{"compound": "Zn2SiO4", "space_group": "Pbam, No. 55", "method": "PBEsol", "remark": "without LO-TO splitting", "highest phonon wavenumber at q = 0 (without LO–TO splitting) [1/cm]": 793}
{"compound": "MgSiO3 ilmenite", "system": "biaxially strained by -1.5% in the (0001) plane", "method": "r²SCAN", "cell volume per atom [Å^3/atom]": 8.6, "experimental value": "unstrained MgSiO3 (R-3): volume = 8.75 Å³/atom (diffraction)"}
{"compound": "cubic perovskite KZnF3", "space_group": "Pm-3m, No. 221", "system": "ε = -2.4% along [001], all other strain components zero", "method": "PW91", "calculated E_g [eV]": 3.75}
{"compound": "LaYV2O6", "space_group": "P-3m1", "system": "spins ferromagnetic", "method": "r²SCAN", "remark": "doubtful: it includes the strain energy of another functional's geometry", "E_f [eV/atom]": -3.10}
{"compound": "yttrium aluminum oxide (YAlO3)", "space_group": "R-3c, No. 167", "system": "under uniaxial strain of +1% in the [0001] direction", "method": "PBE", "calculated E_g [eV]": 5.10}
{"compound": "W4S7Se", "space_group": "P3m1, No. 156", "system": "under uniaxial strain of -1% in the [11-20] direction", "method": "optB88-vdW", "remark": "doubtful", "average electron effective mass [mₑ]": 0.60}
{"compound": "niobium vanadium nitride (NbVN2)", "space_group": "P-6m2, No. 187", "method": "r²SCAN", "cell volume per atom [Å^3/atom]": 9.7}
{"compound": "niobium titanium nitride (Nb4TiN5)", "space_group": "I4/mmm, No. 139", "system": "biaxially strained by +0.5% in the (100) plane", "method": "SevenNet-l3i5 (machine-learned potential)", "cell volume per atom [Å^3/atom]": 10.9}
{"compound": "HfGeO4", "space_group": "P-4m2, No. 115", "method": "revPBE", "calculated lowest direct band-gap energy E_dir [eV]": 0.894}
{"compound": "Co-In-Ni compound Co2InNi", "space_group": "Cmmm, No. 65", "method": "PBEsol", "remark": "doubtful", "mean nearest-neighbour distance [Å]": 2.593, "b-axis length [Å]": 7.153}
{"compound": "Nb3CS2", "space_group": "P-3m1, No. 164", "system": "pressurized to 3 GPa", "method": "PBEsol", "cell parameter a [Å]": 3.119, "lattice parameter c [Å]": 19.64, "ρ [g/cm3]": 7.121, "mean nearest-neighbour distance [Å]": 2.369, "d_min(C–first shell) [Å]": 2.154, "maximum distance from C to its first-shell neighbors [Å]": 2.224}
{"compound": "hafnium oxide (HfO2)", "system": "isolated sheet", "method": "PBE", "hole conductivity effective mass (directional harmonic mean) [mₑ]": 1.649, "mean 2D Young's modulus [N/m]": 157.3}
{"compound": "strontium aluminum hafnium oxide (SrAl2HfO6)", "space_group": "P4/mmm, No. 123", "method": "rSCAN", "remark": "doubtful: it includes the strain energy of another functional's geometry", "E_f [eV/atom]": -3.29}
{"compound": "hafnium zirconium nitride (Hf3ZrN2)", "space_group": "Amm2, No. 38", "method": "PET-MAD-S 1.6 (machine-learned potential)", "lowest zone-center optical phonon frequency (negative if imaginary) [1/cm]": 35.88}
{"compound": "Ti-Mo compound Ti3Mo", "space_group": "Fm-3m, No. 225", "method": "PBEsol", "remark": "doubtful", "cell volume per atom [Å^3/atom]": 15.8}
{"compound": "SnGe2N4", "space_group": "Pm", "method": "PBE", "cell parameter a [Å]": 8.269, "b-axis length [Å]": 3.225, "lattice parameter c [Å]": 8.330, "ρ [g/cm3]": 5.426, "mean nearest-neighbour distance [Å]": 1.894, "conventional unit-cell parameter β [deg]": 118.2}
{"compound": "scandium aluminum oxide (Sc3AlO6)", "space_group": "R3, No. 146", "method": "PBE", "remark": "doubtful", "hole conductivity effective mass (directional harmonic mean) [mₑ]": 1.361}
{"compound": "SnSi3C2Ge2", "space_group": "Cm", "system": "-1% uniaxial strain along [001]", "method": "PBEsol", "maximum distance from C to its first-shell neighbors [Å]": 2.222, "mean transverse strain ε_trans [%]": 0.271}
{"compound": "Fe-Co-Ni compound Fe3Co2Ni3", "space_group": "P-4m2, No. 115", "method": "r²SCAN", "N(E) within ~0.2 eV of E_F [states/eV per atom]": 0.715, "spin polarization P close to the Fermi level [%]": -59.40, "max. atomic spin moment m_s [Bohr magnetons]": 2.894}
{"compound": "Lu-Bi compound LuBi2", "space_group": "Cmce, No. 64", "method": "PBEsol", "ρ [g/cm3]": 11.59, "mean nearest-neighbour distance [Å]": 3.137, "cell parameter a [Å]": 6.331, "b-axis length [Å]": 6.247, "lattice parameter c [Å]": 17.18, "average distance from the Lu site to its 9 nearest neighbors [Å]": 3.265}
{"compound": "bismuth samarium copper oxide (BiSmCuO4)", "space_group": "I4mm, No. 107", "method": "PBEsol", "N(E) within ~0.2 eV of E_F [states/eV per atom]": 0.869, "spin polarization P close to the Fermi level [%]": 88.95, "max. atomic spin moment m_s [Bohr magnetons]": 5.033}
{"compound": "NdOI", "space_group": "P4/nmm, No. 129", "system": "pressurized to 4 GPa", "method": "r²SCAN", "max. atomic spin moment m_s [Bohr magnetons]": 2.674}
{"compound": "barium hafnium carbide (BaHfC2)", "space_group": "R3m, No. 160", "method": "PBEsol", "ρ [g/cm3]": 6.673, "mean nearest-neighbour distance [Å]": 2.209, "cell parameter a [Å]": 3.890, "lattice parameter c [Å]": 19.36, "avg. 1NN shell distance (C site) [Å]": 2.197}
{"compound": "niobium platinum nickel silicide (Nb2PtNiSi2)", "space_group": "P2_1/m, No. 11", "method": "SCAN", "remark": "doubtful: it includes the strain energy of another functional's geometry", "E_f [eV/atom]": -0.87}
{"compound": "AlBP2", "space_group": "P-6m2", "method": "PBE+D3", "calculated E_g [eV]": 0.21}
{"compound": "lanthanum cobalt silicide (LaCo3Si)", "space_group": "P4/nmm, No. 129", "method": "PBE", "cell parameter a [Å]": 5.719, "lattice parameter c [Å]": 4.840}
{"compound": "Hf-Mo-Co compound HfMoCo4", "space_group": "F-43m, No. 216", "system": "constrained to the TiMoCo4 lattice", "method": "PBE", "N(E) within ~0.2 eV of E_F [states/eV per atom]": 1.490}
{"compound": "Ru-Cu compound Ru2Cu", "space_group": "I4/mcm, No. 140", "method": "PBEsol", "N(E) within ~0.2 eV of E_F [states/eV per atom]": 1.105}
{"compound": "cesium manganese tin telluride (Cs2MnSnTe4)", "space_group": "Fddd, No. 70", "system": "under uniaxial strain of +3.6% in the [010] direction", "method": "r²SCAN", "hole conductivity effective mass (directional harmonic mean) [mₑ]": 0.439, "max. atomic spin moment m_s [Bohr magnetons]": 4.358}
{"compound": "Sc2Ge2Se5", "space_group": "P-3m1, No. 164", "method": "rev-vdW-DF2", "E_f [eV/atom]": -1.05}
{"compound": "InGa2As2Sb", "space_group": "P3m1, No. 156", "system": "+4.5% biaxial strain parallel to (0001), zero out-of-plane strain", "method": "MACE-MPA-0 (machine-learned potential)", "strain energy per atom [meV per atom]": 38.86, "mean in-plane stress (negative in compression) [GPa]": 4.540}
{"compound": "Co-Pt-Cu compound CoPtCu2", "space_group": "Cmmm, No. 65", "system": "constrained to the CoNiCu2 lattice", "method": "LDA (VWN)", "N(E) within ~0.2 eV of E_F [states/eV per atom]": 1.044, "mean Fermi speed [10⁵ m/s]": 2.957, "spin polarization P close to the Fermi level [%]": -61.30, "max. atomic spin moment m_s [Bohr magnetons]": 1.544}